{"compound": "cubic Cs₃SO₄Br", "space_group": "P4̄3m, cubic", "method": "MS2", "heat of formation [eV atom⁻¹]": -1.8}
{"compound": "ilmenite-type nickel titanium oxide", "system": "ε_[11̄00] = +1.5%, uniaxial", "measured": "unstrained NiTiO3 (R-3): volume = 10.08 Å³/atom (diffraction)", "method": "rigid-ion Morse (force field)", "remark": "not the ground state", "volume [Å3/atom]": 10}
{"compound": "orthorhombic LaCuGa₂Al", "space_group": "Imm2, orthorhombic", "method": "SevenNet-l3i5 (machine-learned potential)", "Hill-averaged shear modulus GH [GPa]": 23.81, "Hill Young's modulus EH [GPa]": 64.69, "ν (Hill average)": 0.358, "polycrystalline longitudinal elastic wave velocity vl [km/s]": 4.133, "transverse acoustic velocity vT in polycrystalline form [km/s]": 1.943, "Debye temperature ΘD from the average sound velocity [K]": 242.2}
{"compound": "trigonal HfZrS₂Te₂", "space_group": "P3̄m1, trigonal", "system": "+1.5% (0001) biaxial strain", "method": "r²SCAN+rVV10", "unit-cell parameter a [Å]": 3.851, "lattice constant c [Å]": 12.63, "density [g/cm³]": 6.033, "average distance from each atom to its closest neighbor [Å]": 2.735, "shortest Hf–X distance (X in the first shell) [Å]": 2.861, "longest Hf–neighbour distance in the first coordination sphere [Å]": 2.861}
{"compound": "OsBi2", "space_group": "Pnnm", "method": "SevenNet-l3i5 (machine-learned potential)", "heat of formation [eV atom⁻¹]": 0.4}
{"compound": "trigonal Na₂ThBr₆", "space_group": "P3̄1m, trigonal", "method": "optB88-vdW", "heat of formation [eV atom⁻¹]": -2.0}
{"compound": "LuO2", "space_group": "Immm", "method": "DFT (PBEsol)", "computed direct gap Eg,dir [eV]": 3.411}
{"compound": "trigonal ZrVI₆", "space_group": "P3̄1m, trigonal", "system": "P = 4 GPa", "method": "HSE06+D3(BJ)", "remark": "not the ground state", "volume [Å3/atom]": 30}
{"compound": "cubic IrSi₂", "space_group": "Fm3̄m, cubic", "method": "HSE06 hybrid DFT", "computed band gap Eg [eV]": 0.0}
{"compound": "Mo2NiSi2", "space_group": "P4/mbm", "method": "DFT-LDA", "volume [Å3/atom]": 13}
{"compound": "rhombohedral In₃Ga₂As₅", "space_group": "R3m, rhombohedral", "method": "DFT (PBEsol)", "unit-cell parameter a [Å]": 4.184, "lattice constant c [Å]": 51.40, "density [g/cm³]": 5.488, "average distance from each atom to its closest neighbor [Å]": 2.524}
{"compound": "perovskite Ti₃AlC", "system": "ε_[110] = +1.5%, uniaxial", "method": "r2SCAN meta-GGA", "remark": "without LO-TO splitting", "maximum zone-center phonon frequency (no LO-TO splitting) [cm^-1]": 698}
{"compound": "tetragonal La₆Zn₄AlIn", "space_group": "I4/mmm, tetragonal", "method": "DFT (PBEsol)", "computed band gap Eg [eV]": 0.0}
{"compound": "tetragonal KMgSb", "space_group": "P4/nmm, tetragonal", "method": "r2SCAN meta-GGA", "computed direct gap Eg,dir [eV]": 1.745}
{"compound": "cubic VRh", "space_group": "Pm3̄m, cubic", "method": "BLYP", "DOS near EF (about ±0.2 eV) [states/eV per atom]": 1.579, "mean Fermi velocity ⟨vF⟩ [10⁵ m/s]": 2.727, "spin polarization around the Fermi energy [%]": 67.90, "max. atomic spin moment ms [Bohr magnetons]": 1.505}
{"compound": "tetragonal Hf₂NbIn", "space_group": "P4/mmm, tetragonal", "method": "vdW-DF-cx", "remark": "doubtful", "mean Fermi velocity ⟨vF⟩ [10⁵ m/s]": 3.774}
{"compound": "tetragonal Ba₃Ti₂O₇", "space_group": "I4/mmm, tetragonal", "method": "r2SCAN meta-GGA", "effective mass of electrons [m_0]": 0.69}
{"compound": "tetragonal Ca₃BeN₂O", "space_group": "P4/mmm, tetragonal", "method": "B3LYP", "computed direct gap Eg,dir [eV]": 2.878}
{"compound": "orthorhombic NbVO₅", "space_group": "Pmn2₁, orthorhombic", "system": "+1.6% (001) biaxial strain", "method": "DSH", "computed band gap Eg [eV]": 4.4}
{"compound": "anti-CdI2-type Ti2O", "space_group": "P-3m1", "method": "HSE06 hybrid DFT", "volume [Å3/atom]": 12}
{"compound": "orthorhombic BaPdAs₂", "space_group": "Cmcm, orthorhombic", "method": "optB88-vdW", "remark": "doubtful: it includes the strain energy of another functional's geometry", "heat of formation [eV atom⁻¹]": -0.8}
{"compound": "Ba4H4At3I", "space_group": "I4mm", "method": "optB88-vdW", "B0 [GPa]": 26}
{"compound": "rhombohedral NaInS₂", "space_group": "R3m, rhombohedral", "measured": "NaInS2 (R-3m): band gap = 2.3 eV", "method": "HSE06 hybrid DFT", "computed band gap Eg [eV]": 2.8}
{"compound": "monoclinic RhAlI₆", "space_group": "C2, monoclinic", "method": "SevenNet-0+D3(BJ) (machine-learned potential)", "volume [Å3/atom]": 33}
{"compound": "monoclinic Na₂Ga₂S₃Se", "space_group": "C2, monoclinic", "method": "HISS", "effective mass of electrons [m_0]": 0.28}
{"compound": "tetragonal Ag₂TlPO₄", "space_group": "I4̄2m, tetragonal", "method": "HSE06 hybrid DFT", "remark": "doubtful", "min. optical phonon freq. at Γ (imag. as negative) [cm^-1]": 32.04}
{"compound": "Sr3GaPO3", "space_group": "P63/mmc", "method": "optB86b-vdW", "computed direct gap Eg,dir [eV]": 0.763}
{"compound": "orthorhombic Ta₂NbAsB₂", "space_group": "Amm2, orthorhombic", "method": "PET-OMAD-S (machine-learned potential)", "remark": "doubtful: the cell is unstable against strain in DFT", "B0 [GPa]": 200}
{"compound": "B5N4As", "space_group": "I-4", "system": "on the lattice of B5N4P", "method": "TASK", "computed direct gap Eg,dir [eV]": 4.201}
{"compound": "monoclinic K₂SrCd₂S₄", "space_group": "C2/m, monoclinic", "system": "fixed K₂SrZn₂S₄ cell", "method": "DFT (PBEsol)", "min. optical phonon freq. at Γ (imag. as negative) [cm^-1]": 50.29}
{"compound": "trigonal WNb₃SSe₇", "space_group": "P3m1, trigonal", "method": "r²SCAN+D3(BJ)", "min. optical phonon freq. at Γ (imag. as negative) [cm^-1]": 13.13}
{"compound": "rhombohedral Pb₂Ge₂STe₃", "space_group": "R3m, rhombohedral", "method": "DFT (PBEsol)", "remark": "without LO-TO splitting", "maximum zone-center phonon frequency (no LO-TO splitting) [cm^-1]": 194}